DFT results

Compound, Symmetry, System, Method, Theoretical smallest direct gap [eV], measured
Ta2O5, "Cmmm, No. 65", "(010)-oriented surface, film 19.4 angstroms in thickness", PBE0@PBE, 4.497, "bulk Ta2O5 (Amm2): band gap 4.0 eV (powder, diffuse reflectance)"